Calculated properties

RPBE//rev-vdW-DF2 predicts that the reaction of adsorbed N,N'-dimethylacetamidinate with adsorbed N2H4 to give adsorbed N,N'-dimethylacetamidine and adsorbed NH2NH on Cu(111) (HMe-amd: N,N'-dimethylacetamidine, Me-amd: N,N'-dimethylacetamidinate) (remark: not checked against measurements) has a surface reaction energy ΔE, each adsorbate in its own cell of 0.16 eV.
r2SCAN + Landauer transport gives fcc Rh(111) / ≈10 Å melt-quenched a-Ta3SiN2 / fcc Rh(111) (the lowest in energy of 3 small samples, listed from the bottom up, close-packed rows parallel, the two leads aligned) (remark: this method missed its lab check on sharp joins of pure metals; a learned potential made the glass) a resistance–area product (RA) of 3.20 fΩ m², an average electron reflection coefficient of 87.6 % and a Landauer conductance divided by cross-sectional area of 0.2742 ×10¹⁵ S/m².
r2SCAN+rVV10 gives a 5-layer stack of BN in Ab Ba Ac Cb Bc stacking (sites lettered from the bottom, anions in capitals) (remark: not checked against measurements) an electrostatic potential offset of layer 2 relative to layer 1 (averaged over each layer's atoms, layers labelled from the bottom) of 27.0 mV, an interlayer electron transfer from layer 1 up to layer 2 of -0.15 ×10¹² cm⁻², an electrostatic potential offset of layer 3 relative to layer 2 (averaged over each layer's atoms, layers labelled from the bottom) of 123.2 mV, an interlayer electron transfer from layer 2 up to layer 3 of -3.23 ×10¹² cm⁻², an electrostatic potential offset of layer 4 relative to layer 3 (averaged over each layer's atoms, layers labelled from the bottom) of 121.5 mV and an interlayer electron transfer from layer 3 up to layer 4 of -3.22 ×10¹² cm⁻².
HSE06 on r2SCAN+rVV10 geometries predicts that an unsupported (110) slab of rutile TiO2 (space group P42/mnm) containing 4 cation layers (2×1 cell, with 2 × (O added as a peroxide) on each face per 38 Å² cell) (remark: not checked against measurements; these methods wrongly put other TiO2 phases below rutile) has an E_rel (refs. bulk P42/mnm rutile and free O2, 0 K) of 446.7 meV per cation.
r2SCAN+rVV10 on rescaled PBEsol geometries gives the NiAl(301) surface (No. 221) (unreconstructed, vicinal to Al-ended (100), second lowest-energy edge termination in PBEsol at midway chemical potentials, whose least coordinated atom is Al with 6 neighbours, with 0.5 more Al atoms per period than the crystal and its terraces would have) (remark: not checked against measurements) an E_vac − E_F of 4.3 eV. When NiAl (CsCl structure (B2), Pm-3m) is measured, the work function is 4.81 eV ((110) face, photoemission low-energy cutoff).
CCSD(T)//ωB97X-D3(BJ) predicts that dissociative ionization of gaseous NClBr2 into NBr2 + Cl⁺ + 2 e⁻ by electron impact (remark: not checked against measurements) has a reaction threshold energy from thermochemistry at 0 K of 14.49 eV.
transition-state theory on rev-vdW-DF2//r2SCAN+rVV10 gives H2 adsorbed on a full inhibitor layer of butylphosphonic acid (bound by BuPO3H2 → PC4H10O3* + ½ H2; 5.7 per nm²) on pristine Ru(0001) (1.57 nm² cell, gas at 10 Pa) (remark: r2SCAN+rVV10 missed its lab check on layers' densities and losses; includes a rearrangement of the surface) a log10(equilibrium coverage) of the molecularly adsorbed species at 250 °C, as a fraction of sites and with reactions neglected of -8.6.
LAK on r2SCAN geometries predicts that an In atom (bonded to 5 O at 2.13 to 2.19 Å) in non-crystalline In–Ga–Zn oxide with [In]:[Ga]:[Zn] = 5:1:3 (defect-free, quenched sample 1) (remark: such values missed their lab check, which had only other elements; a learned potential made the glass; the sign means little, as η is near 1) has a ¹¹⁵In NQCC (C_Q) of 156 MHz.
HSE predicts that an Al-on-N antisite in 2H-AlN (charge -1, spin 1/2, about Cs symmetry, nucleus: Al with 3 N at 1.87 to 1.91 Å and 1 Al at 2.27 Å, 2.27 Å from the atom with the most spin, mean of 2 alike) (remark: the isotropic part lacks core polarization) has a smallest-magnitude principal value of the ²⁷Al hyperfine tensor of 200 MHz, an aluminum-27 A-tensor principal value ranked second by magnitude of 202 MHz and a principal ²⁷Al hyperfine coupling of largest magnitude of 268 MHz.
r²SCAN predicts that Li on an interstitial site at the Shockley partial with a 30° angle between Burgers vector and dislocation line in Ge (No. 227) (Burgers vector 1/6⟨112⟩, line along ⟨110⟩, glide plane (111), core structure: glide set, with its core atoms paired along the line, one defect per 16.1 Å of line) (remark: this method missed its lab check in Si) has an E_b to the dislocation (E_b > 0 attractive), E_F − E_VBM = 0.09 eV of 0.37 eV and an E_b to the dislocation (E_b > 0 attractive), E_F − E_VBM = 0.23 eV of 0.37 eV.
r²SCAN predicts that polar orthorhombic ZrO2 (space group 29) with cation-site In at 12.5% and compensating O vacancies on 3.12% of the O sublattice (stress-free, one quasi-random Zr28In4O62 cell, single domain, axis 1 the long one and 3 along the polarization as counted from fluorite) (remark: not checked against measurements) has a piezoelectric modulus d33 of -2.1 pm/V, a piezoelectric modulus d31 of -4.4 pm/V, a piezoelectric modulus d32 of -2.7 pm/V, a piezoelectric modulus d15 of -3.8 pm/V, a piezoelectric modulus d24 of 9.0 pm/V and a substrate-clamped piezoelectric response d33,f along c of -4.10 pm/V.
r2SCAN on HSE06 geometries predicts that Al-site As in α-Al2O3 (No. 167) (charge -1, spin 1/2, about C3 symmetry, nucleus: As with 3 O at 1.98 Å, part of the defect and with the most spin) (remark: the isotropic part lacks core polarization; in a test radical the isotropic part was over 25% off the all-electron value) has an isotropic hyperfine coupling to arsenic-75 of -374 MHz and an axial component T of the As-75 hyperfine tensor (A∥ = a_iso + 2T) of 333 MHz.